{"compound": "Sc6CoAl2", "space_group": "P-62m", "method": "r²SCAN", "electric field gradient Vzz at Co [×10²¹ V/m²]": 9.11, "ηQ(Co)": 0.00, "magnitude of the Co quadrupole coupling constant [MHz]": 92.5, "highest Co NQR frequency [MHz]": 19.8, "electric field gradient Vzz at Al [×10²¹ V/m²]": 3.40, "ηQ(Al)": 0.00}
{"compound": "Ta2NbMn3", "space_group": "P4/mmm", "method": "r²SCAN", "minimum Nb–Mn interatomic distance [Å]": 2.64, "minimum Ta–Mn interatomic distance [Å]": 2.64}
{"compound": "Cu₂Gd₂O₂TeS", "space_group": "P4mm", "method": "r²SCAN", "electron mass m* in the basal (ab) plane [m₀]": 0.41, "conduction-band effective mass along c [m₀]": 0.74}
{"compound": "MnPS₃", "space_group": "P3̄1m", "method": "r²SCAN", "Néel temperature [K]": 122, "mean-field ordering temperature [K]": 214, "θCW [K]": -252, "spin-wave bandwidth [meV]": 22, "maximum magnon velocity v_max [km/s]": 12, "minimum spin-wave velocity [km/s]": 2.1, "measured": "MnPS3 (C2/m): Néel temperature = 82 K (31P NMR), Curie-Weiss temperature = -217 K, highest magnon energy = 11.55 meV (at 1.8 K, by inelastic neutron scattering, on a single crystal)"}
{"compound": "Ir2Ge5", "space_group": "C2/c", "method": "r²SCAN", "N_5d(EF) of Ir in states/(eV·Ir atom)": 0.27, "N_4s(EF) of Ge in states/(eV·Ge atom)": 0.038, "N_4p(EF) of Ge in states/(eV·Ge atom)": 0.27}
{"compound": "MnMg₆CuO₈", "space_group": "P4/mmm", "method": "HSE", "maximum magnitude of the atomic-sphere moment μ(Mn) [μB]": 4.08, "maximum magnitude of the atomic-sphere moment μ(Cu) [μB]": 0.64, "maximum magnitude of the atomic-sphere moment μ(O) [μB]": 0.14}
{"compound": "Sn₆V₆Dy", "space_group": "P6/mmm", "method": "r²SCAN", "bulk resistivity times mean free path along the axis where the product is largest [×10⁻¹⁶ Ω m²]": 57.0}
{"compound": "MgMo₂O₁₀P₂", "space_group": "P1", "method": "r2SCAN+U", "C11 [GPa]": 170, "C12 [GPa]": 60.2, "C13 [GPa]": 51.7, "C22 [GPa]": 156, "C23 [GPa]": 68.5, "C33 [GPa]": 148}
{"compound": "ScBi₂O₄Cl", "space_group": "P4/mmm", "method": "r²SCAN", "per-atom electron population of the occupied O(2p) states": 5.0, "occupied O 2p band center relative to the valence band maximum [eV]": -2.64, "per-atom electron population of the occupied Cl(3p) states": 5.6, "occupied Cl 3p band center relative to the valence band maximum [eV]": -2.31}
{"compound": "SrSb", "space_group": "P6₃/mmc", "method": "r2SCAN+rVV10", "ε1 at 633 nm": 4.8, "ε2 at 633 nm": 2.5}
{"compound": "ZnAg₂Sc₃", "space_group": "P3̄m1", "method": "r²SCAN", "unscreened Drude plasma energy [eV]": 4.29, "minimum principal-axis bare plasma energy ħω_p,min [eV]": 3.97, "first (lowest) plasmon energy [eV]": 11.94, "plasmonic figure of merit −ε′/ε″ at 633 nm": 0.13, "solar absorptance of an opaque sample [%]": 45, "visible transmittance T_vis at a film thickness of 10 nm [%]": 44}
{"compound": "In₂ZnNi₂", "space_group": "Immm", "method": "r²SCAN", "Bader volume averaged over Ni sites [Å3]": 14.2, "Bader volume averaged over Zn sites [Å3]": 13.5, "Bader volume averaged over In sites [Å3]": 18.2}
{"compound": "ordered Ba₀.₅Ca₀.₅Sn₃", "space_group": "P6̄m2", "method": "r²SCAN", "intraband plasma frequency [eV]": 5.14, "Fermi velocity vF (rms) [×10⁵ m/s]": 8.88, "ρ·λ [×10⁻¹⁶ Ω m²]": 18.3, "plasma frequency along the direction where it is lowest [eV]": 3.00, "highest plasma frequency ωp in any direction [eV]": 7.83, "resistivity scaling figure of merit ρλ for the best axis [×10⁻¹⁶ Ω m²]": 8.64}
{"compound": "Ba4IrBr4", "space_group": "C2/m", "method": "r2SCAN+rVV10", "Fermi-level DOS including spin-orbit effects [per eV per atom]": 0.40}
{"compound": "SnAl₂O₄F₂", "space_group": "Pnma", "method": "r²SCAN", "per-atom electron population of the occupied Al(3p) states": 0.6, "occupied Al 3p band center relative to the valence band maximum [eV]": -3.89, "per-atom electron population of the occupied Sn(5s) states": 0.6, "occupied Sn 5s band center relative to the valence band maximum [eV]": -6.14, "per-atom electron population of the occupied Sn(5p) states": 0.9, "occupied Sn 5p band center relative to the valence band maximum [eV]": -3.42}
{"compound": "PaNaBr₆", "space_group": "C2/m", "method": "r2SCAN+rVV10", "calculated lowest direct bandgap including spin-orbit interaction [eV]": 2.09}
{"compound": "Sc4AuC2Bi", "space_group": "P-6m2", "method": "r²SCAN", "DOS-weighted average of E − EF over occupied Bi 6s states [eV]": -11.43, "per-atom electron population of the occupied Bi(6p) states": 3.6, "DOS-weighted average of E − EF over occupied Bi 6p states [eV]": -3.19}
{"compound": "Zn₃Ba₂Sb₂O₂", "space_group": "I4/mmm", "method": "r²SCAN", "N_5d(EF) of Ba in states/(eV·Ba atom)": 0.009, "N_3d(EF) of Zn in states/(eV·Zn atom)": 0.002, "N_5s(EF) of Sb in states/(eV·Sb atom)": 0.00, "N_5p(EF) of Sb in states/(eV·Sb atom)": 0.087, "N_2p(EF) of O in states/(eV·O atom)": 0.002}
{"compound": "RuRb₂CsF₆", "space_group": "Pmmn", "method": "r²SCAN", "net magnetic moment μ [μB per atom]": 0.10}
{"compound": "Cu₂SrOSe", "space_group": "Cmcm", "method": "r²SCAN", "ε″ (interband, 0.5 eV)": 3.7, "ε″ (interband, 0.75 eV)": 3.6, "ε″ (interband, 1 eV)": 3.7, "ε″ (interband, 1.25 eV)": 3.3, "ε″ (interband, 1.5 eV)": 2.9, "ε″ (interband, 2 eV)": 4.2}
{"compound": "SnGa₃Y₂", "space_group": "Pmm2", "method": "r²SCAN", "hyperbolic spectral bandwidth Δ(ħω) [eV]": 0.00, "average interband dielectric loss factor ε″ over the 800–2500 nm band": 11}
{"compound": "CrLi₅Br₂Cl₆", "space_group": "Cmmm", "method": "r2SCAN+U", "per-atom electron population of the occupied Cr(3d) states": 4.5, "occupied Cr 3d band center relative to the valence band maximum [eV]": -2.10, "per-atom electron population of the occupied Br(4p) states": 5.5, "occupied Br 4p band center relative to the valence band maximum [eV]": -1.58, "per-atom electron population of the occupied Cl(3p) states": 5.6, "occupied Cl 3p band center relative to the valence band maximum [eV]": -1.91}
{"compound": "filled skutterudite Fe₄NdSb₁₂", "method": "r²SCAN", "Bader volume averaged over Nd sites [Å3]": 21.3, "Bader volume averaged over Fe sites [Å3]": 13.4, "Bader volume averaged over Sb sites [Å3]": 25.9}
{"compound": "Al₄GdPr₃O₁₂", "space_group": "R32", "method": "r²SCAN", "V/N [Å3/atom]": 10.6}
{"compound": "Sc3Bi2Te", "space_group": "C2/m", "method": "r2SCAN+rVV10", "N(EF) [per eV per atom]": 0.39}
{"compound": "NbGd₃O₇", "space_group": "Pc", "method": "r²SCAN", "conduction-band density-of-states effective mass [m₀]": 7.1, "electron effective density of states (Nc) at 300 K [cm^-3]": 4.7e+20, "E(next same-spin CB) − E(lowest CB) [eV]": 0.20, "effective hole mass [m₀]": 5.8, "mdh* [m₀]": 7.7, "effective density of states for holes at T = 300 K [cm^-3]": 5.4e+20}
{"compound": "Sn₂In₃Sr₂", "space_group": "C2/m", "method": "r²SCAN", "minimum In–Sn interatomic distance [Å]": 2.95, "In–In nearest-neighbor distance [Å]": 2.97, "minimum Sr–Sn interatomic distance [Å]": 3.40}
{"compound": "Pu₃CSb", "space_group": "Pm3̄m", "method": "r²SCAN", "average Pu Bader charge [e]": 1.15, "average C Bader charge [e]": -1.83, "average Sb Bader charge [e]": -1.62}
{"compound": "SnFeRu₂", "space_group": "Fm3̄m", "system": "Sn-119 Mossbauer data", "method": "r²SCAN", "isomer shift (IS) at the Sn site relative to CaSnO₃ or SnO₂ [mm/s]": 1.22, "quadrupole splitting (QS) at the Sn site [mm/s]": 0.00}
{"compound": "C₁₆H₁₆F₃NO₄", "space_group": "P1̄", "method": "r2SCAN+rVV10", "energy above the convex hull [meV atom⁻¹]": 260, "cohesion energy [eV/atom]": 4.89, "ρ [g/cc]": 1.61}
{"compound": "ZrBi₂SrO₆", "space_group": "R3", "method": "r²SCAN", "electric field gradient Vzz at Sr [×10²¹ V/m²]": 7.33, "ηQ(Sr)": 0.00, "magnitude of the Sr quadrupole coupling constant [MHz]": 54.0, "highest Sr NQR frequency [MHz]": 9.00, "electric field gradient Vzz at Zr [×10²¹ V/m²]": 6.81, "ηQ(Zr)": 0.00}
{"compound": "Cu₂Ce₂O₂TeSe", "space_group": "P4mm", "method": "r2SCAN shifted to the HSE06 gap", "calculated absorption onset energy minus bandgap [eV]": 0.18, "direct absorption onset at α = 10 μm⁻¹ [eV]": 2.76, "absorption coefficient at 589 nm from direct transitions [per μm]": 0.00, "ideal solar cell efficiency for a 0.5 μm thick absorber with direct absorption only [%]": 13.2}